Simulation summary

compound  space group  case  expt.  theory  remark  result
Al4Ni2NbTa  Cm  +1.5% equibiaxial strain in (001)  -  GGA-PBEsol  -  lattice constant a 9.061 Å; lattice constant b 3.821 Å; lattice constant c 7.433 Å; density 7.122 g/cm³; mean distance to the nearest neighbour 2.636 Å; shortest distance from Ni to its first shell of neighbours 2.604 Å
SnMn4SiO8  I-4m2  -  -  PBE+U  -  lattice constant a 6.186 Å; lattice constant c 8.695 Å
delafossite CuRhO2  R-3m  +1.2% biaxial strain in the (0001) plane  unstrained CuRhO2 (R-3m): a = 3.082, c = 17.094 Å (powder X-ray diffraction at room temperature)  GGA-PBE  -  lattice constant a 3.160 Å; lattice constant c 17.00 Å; density 6.726 g/cm³; mean distance to the nearest neighbour 1.905 Å; shortest distance from O to its first shell of neighbours 1.849 Å; longest distance from O to its first shell of neighbours 2.073 Å
Ge4S3Se5  C2  -1% equibiaxial strain in (001)  -  GGA-PBE  -  lattice constant a 11.14 Å; lattice constant b 5.882 Å; lattice constant c 11.13 Å; density 3.919 g/cm³; mean distance to the nearest neighbour 2.315 Å; shortest distance from Ge to its first shell of neighbours 2.259 Å
Al3B5N8  C2  -  -  rev-vdW-DF2  -  lattice constant a 11.20 Å; lattice constant b 4.662 Å; lattice constant c 5.473 Å; density 2.927 g/cm³; mean distance to the nearest neighbour 1.538 Å; β of the conventional cell 101.2 °
Mo3WN4  P6_3mc  -1% equibiaxial strain in (0001)  -  r²SCAN  -  lattice constant a 5.670 Å; lattice constant c 5.701 Å; density 11.04 g/cm³; mean distance to the nearest neighbour 2.137 Å; shortest distance from Mo to its first shell of neighbours 2.162 Å; longest distance from Mo to its first shell of neighbours 2.203 Å
Co4RuSi10  I4/mmm  -1% equibiaxial strain in (001)  -  GGA-PBE  -  lattice constant a 3.739 Å; lattice constant c 28.28 Å; density 5.189 g/cm³; mean distance to the nearest neighbour 2.320 Å; shortest distance from Si to its first shell of neighbours 2.301 Å; longest distance from Si to its first shell of neighbours 2.721 Å
In3GaP4  R3m  -  -  r²SCAN  -  lattice constant a 4.096 Å; lattice constant c 40.24 Å; density 4.585 g/cm³; mean distance to the nearest neighbour 2.479 Å
alpha-quartz germanium dioxide  P3_221  at a pressure of 3 GPa  GeO2 (P3121) at ambient pressure: a = 4.989, c = 5.653 Å (298 K, diffraction); GeO2 (hexagonal, α-quartz type, P3121) at ambient pressure: density 4.228 g/cm³  GGA-PBEsol  -  lattice constant a 4.835 Å; lattice constant c 5.626 Å; density 4.576 g/cm³; change in volume -7.062 %
CuCo  C2/m  -  -  GGA-PBE  -  lattice constant a 9.083 Å; lattice constant b 2.518 Å; lattice constant c 4.424 Å; density 8.874 g/cm³; mean distance to the nearest neighbour 2.443 Å; β of the conventional cell 115.1 °
TiHf2S6  P-3m1  -  -  PBE+D3(BJ)  -  lattice constant a 3.530 Å; lattice constant c 17.02 Å; density 5.399 g/cm³; mean distance to the nearest neighbour 2.497 Å; shortest distance from Ti to its first shell of neighbours 2.448 Å; longest distance from Ti to its first shell of neighbours 2.448 Å
GeSiN2O  Cm  -  -  GGA-PBEsol  -  lattice constant a 5.636 Å; lattice constant b 9.110 Å; lattice constant c 4.994 Å; density 3.749 g/cm³; mean distance to the nearest neighbour 1.712 Å; β of the conventional cell 90.50 °
KRbAl2Ge2O8  P3  +1% biaxial strain in the (0001) plane  -  GGA-PBE  -  lattice constant a 5.428 Å; lattice constant c 9.173 Å; density 3.205 g/cm³; mean distance to the nearest neighbour 1.956 Å; shortest distance from Al to its first shell of neighbours 1.755 Å; longest distance from Al to its first shell of neighbours 1.781 Å
Co10TiCa  P6/mmm  -4.5% equibiaxial strain in (0001)  -  GGA-PBE  doubtful  lattice constant a 4.559 Å; lattice constant c 8.200 Å; density 7.620 g/cm³; mean distance to the nearest neighbour 2.390 Å; shortest distance from Ca to its first shell of neighbours 2.632 Å; longest distance from Ca to its first shell of neighbours 2.632 Å
MnZn3SeTe3  Amm2  at 4 GPa  -  GGA-PBEsol  -  lattice constant a 4.172 Å; lattice constant b 8.209 Å; lattice constant c 11.73 Å; density 5.893 g/cm³; mean distance to the nearest neighbour 2.488 Å; shortest distance from Te to its first shell of neighbours 2.546 Å
GaIn2K  F-43m  -  -  GGA-PBEsol  -  lattice constant a 7.400 Å; density 5.548 g/cm³; mean distance to the nearest neighbour 3.204 Å
Mo2Se2STe  -  nanosheet  -  GGA-PBEsol  -  lattice constant a 3.289 Å; lattice constant b 5.681 Å; mean distance to the nearest neighbour 2.484 Å; height between the outermost atoms 3.512 Å
Mo2NbTaS8  Imm2  -1% equibiaxial strain in (010)  -  PBE+D3(BJ)  -  lattice constant a 3.192 Å; lattice constant b 24.03 Å; lattice constant c 5.535 Å; density 5.651 g/cm³; mean distance to the nearest neighbour 2.424 Å; shortest distance from Ta to its first shell of neighbours 2.438 Å
CuO  P42/mmc  at 6 GPa  CuO (tenorite, C2/c) at ambient pressure: density 6.509 g/cm³ (299 K, X-ray density)  GGA-PBE  -  lattice constant a 2.890 Å; lattice constant c 5.149 Å; density 6.141 g/cm³; mean distance to the nearest neighbour 1.935 Å; shortest distance from Cu to its first shell of neighbours 1.935 Å; longest distance from Cu to its first shell of neighbours 1.935 Å
ZnPdSr2Si6  Cm  -  -  GGA-PBE  -  lattice constant a 10.85 Å; lattice constant b 4.406 Å; lattice constant c 8.716 Å; density 4.478 g/cm³; mean distance to the nearest neighbour 2.630 Å; β of the conventional cell 113.4 °
rock-salt lead sulfide  -  -  a = 5.94 Å (cubic), density 7.596 g/cm³ (300 K)  GGA-PBEsol  -  lattice constant a 5.904 Å; density 7.723 g/cm³; mean distance to the nearest neighbour 2.952 Å; shortest distance from Pb to its first shell of neighbours 2.952 Å; longest distance from Pb to its first shell of neighbours 2.952 Å
monoclinic tungsten trioxide  P2_1/c  +1.5% equibiaxial strain in (001)  WO3 (monoclinic, P21/c): a = 7.297, b = 7.528, c = 7.68 Å (powder, P21/n setting, XRD Rietveld refinement, on the paper's own axes); unstrained WO3 (P21/c): density 7.16 g/cm³ (specific gravity)  GGA-PBE  -  lattice constant a 7.858 Å; lattice constant b 7.666 Å; lattice constant c 7.686 Å; density 6.652 g/cm³; mean distance to the nearest neighbour 1.811 Å; shortest distance from O to its first shell of neighbours 1.793 Å
tetragonal lead titanate  P4mm  -  a = 3.901, c = 4.15 Å (300 K, synchrotron powder XRD), density 7.9 g/cm³ (single crystal)  GGA-PBEsol  -  lattice constant a 3.862 Å; density 7.925 g/cm³; mean distance to the nearest neighbour 1.991 Å; longest distance from Ti to its first shell of neighbours 1.967 Å
AlCdTi4C2  P-6m2  -  -  GGA-PBEsol  -  lattice constant a 3.050 Å; lattice constant c 14.00 Å; density 5.225 g/cm³; mean distance to the nearest neighbour 2.306 Å; shortest distance from Cd to its first shell of neighbours 3.033 Å; longest distance from Cd to its first shell of neighbours 3.050 Å